[MACE-MPA-0 (machine-learned potential)] Co3PdFe2 (space group P3m1, no. 156): G_Hill = 61.29 GPa, VRH Young's modulus = 164.5 GPa, stiffness matrix element C11 = 304.5 GPa, stiffness matrix element C12 = 134.7 GPa, stiffness matrix element C13 = 99.83 GPa, stiffness matrix element C33 = 290.1 GPa
[optB88-vdW] BiSbO4 (bismuth antimonate) (space group P-4m2, no. 115), under 15 GPa: average volume per atom = 12.3 Å³/atom [experimental value: BiSbO4 (C2/c) at ambient pressure: volume 12.86 Å³/atom (293 K, diffraction)]